Computed values

NaPt₂S₃ (R3̄m, no. 166) by PET-OMAD-S (machine-learned potential) -> volume 20 Å³/atom
rock-salt ScN (Fm3̄m, no. 225) by DFT-PBEsol -> shear modulus (Hill average) 168.4 GPa, Young's modulus (Hill average) 400.7 GPa, elastic constant C11 434.7 GPa, elastic constant C12 105.1 GPa, elastic constant C44 170.9 GPa, Poisson's ratio (Hill average) 0.189
KInSn₂O₆ (P4/mmm, no. 123), P = 5 GPa by DFT-r2SCAN -> volume 13 Å³/atom
PbSi₅C₆ (Cm, no. 8) by DFT-PBE -> hole mass (harmonic mean over directions) 0.519 m_e
SnHf3Se2Te6 (P3m1) by vdW-DF2 -> density of states within about 0.4 eV of the Fermi level 0.471 states/eV per atom
Ca₃BiTaO₇ (I4mm, no. 107), P = 2 GPa by PBE+D3(BJ) -> volume 15 Å³/atom
HfNbV₂O₈ (P2/m, no. 10) by CHGNet 0.3.0 (machine-learned potential) -> lowest optical phonon at the zone centre (negative if imaginary) -529.6 cm⁻¹
Eu₂Mn₃O₅ (Immm, no. 71) by PBE+U -> volume 14 Å³/atom
diamond cubic Si (Fd3̄m, no. 227) by GFN1-xTB (tight binding) -> volume 22 Å³/atom; vs lab value: volume 20.02 Å³/atom (diffraction)
ordered Ta₀.₄Nb₀.₆N (P6̄m2, no. 187), (0001) biaxial strain, ε = -2.4% by DFT-PBEsol -> volume 10 Å³/atom
Ti₃Nb₃Al₂C₄ (P3̄m1, no. 164), (0001) biaxial strain, ε = +2% by rSCAN -> volume 14 Å³/atom
ordered Mg₀.₆Zn₀.₄O (Immm, no. 71) by PBE+D3(BJ) -> volume 10 Å³/atom
Bi₂Sb₂S₃Te₃ (R3m, no. 160) by DFT-HSE06 -> calculated band gap 0.6 eV
Ca₂HfZrO₆ (P4/mmm, no. 123), in the unit cell of Sr₂HfZrO₆ by HSE06@PBE -> calculated smallest direct gap 5.716 eV
Al5N2P2As (I-4m2) by MACE-MPA-0 (machine-learned potential) (remark: doubtful: it relaxed to a cell whose proportions differ from the given one's by over 8%) -> elastic constant C44 59.21 GPa
ZnSnF6 (Pm), -1.5% biaxial strain in the (100) plane by PBE0@PBE -> calculated smallest direct gap 4.847 eV